Calculated properties

Q: What does HSE06 hybrid DFT give for triclinic Au2HPS4 (P1)?
A: The theoretical E_gap is 3.63 eV.

Task: estimate the r2SCAN+SOC result for TaP (Cmcm).
Answer: theoretical E_gap 0.00 eV
Measurements on TaP (I41md) find a band gap of 0 eV (metallic, no gap).